Calculated properties

PBE gives wurtzite AlAs (at the lattice parameters of GaAs) a calculated band gap of 1.8 eV. In experiments on unstrained AlAs (F-43m), the band gap is 2.2 eV (0 K).
PBEsol gives In6S7 [P21/m] (remark: doubtful: the gap is so narrow that the bands may be crossed or inverted) a calculated band gap of 0.0 eV. As measured, In6S7 (P21/m) has a band gap of 0.64 eV (single crystal, electrical conductivity and Hall coefficient against temperature).
HSE06@PBE gives MgZnO₂ [Pmc2₁] a calculated band gap of 3.9 eV. In experiments on Mg0.5Zn0.5O (alloy), the band gap is 4.5 eV (film).
PBEsol gives BaCuTeF [P4/nmm] a calculated band gap of 0.9 eV. In experiments on it, the band gap is 2.3 eV (P4/nmm, 298 K, bulk).